- ZrCrB [P4/nmm, tetragonal]: SCAN+rVV10 volume 13 Å³/atom
- SnPb5S3Te2Se [Cm, monoclinic]: PET-OMat-S (machine-learned potential) volume 30 Å³/atom
- Cs2AgAuBr5Cl [Fmm2]: PBEsol volume 32 Å³/atom
- RbLiSnCl6 [P312, trigonal]: SevenNet-0 (machine-learned potential) volume 31 Å³/atom
- Nb2W2Mo3 [C2/m]: PBEsol volume 16 Å³/atom
- BaAgZn2 [R3m, rhombohedral]: r2SCAN volume 26 Å³/atom
- ScZrGe [P4/nmm, tetragonal]: PET-OMAD-S (machine-learned potential) volume 20 Å³/atom
- MoAs2 [P21, monoclinic]: PBEsol volume 17 Å³/atom [observed: MoAs2 (C2): volume 16.77 Å³/atom (diffraction)]